SSeZn₂ (P3m1), under biaxial strain of +2% in the (0001) plane / PBE / calculated band gap 1.28 eV
B₄Y (P4/mbm) / r2SCAN / lattice parameter along the a axis 7.103 Å / c 4.019 Å / density 4.328 g/cm³ / mean nearest-neighbor separation 1.904 Å [expt.: a = 7.086, c = 4.012 Å (tetragonal), density = 4.36 g/cm³ (tetragonal, theoretical density)]
SnSi3 (P21/m) / optB88-vdW / DOS near E_F (about ±0.4 eV) 0.100 states/eV per atom
MgO₄Sn₃, free-standing 2D crystal, isotropic in-plane strain of -0.75% / PBEsol (remark: doubtful) / shortest Sn–neighbor distance in the first coordination shell 2.178 Å
S₃Sr₂Zn (Pnma), under biaxial strain of +2.4% in the (001) plane / HSE06@PBE / calculated smallest direct gap 3.344 eV
HfO₂, free-standing 2D crystal / PW91 / E_vac − E_CBM 3.05 eV
LiNaNb₂O₆ (R3) / r2SCAN / calculated smallest direct gap 3.697 eV
AlO₄Ta (C2/m) / SevenNet-l3i5+D3(BJ) (machine-learned potential) / volume 11.9 Å3/atom [expt.: volume = 11.73 Å³/atom (diffraction)]